DFT results

chalcopyrite lithium indium ditelluride [I-42d, No. 122] / PBE / lattice constant a 6.552 Å / lattice constant c 12.821 Å; vs experimental value: a = 6.419, c = 12.486 Å (tetragonal)
indium(II) telluride-II / HSE06+D3 / lattice constant a 6.103 Å; vs experimental value: a = 6.18 Å (cubic rocksalt, 300 K, powder X-ray diffraction)
D024 TiPd3 [P63/mmc] / HSE06+D3 / lattice constant a 5.407 Å / lattice constant c 8.824 Å; vs experimental value: a = 5.48, c = 8.96 Å (D0_24)
AuBe5-type ZrNi5 / HSE06+D3 / lattice constant a 6.586 Å; vs experimental value: a = 6.708 Å (powder, X-ray diffraction)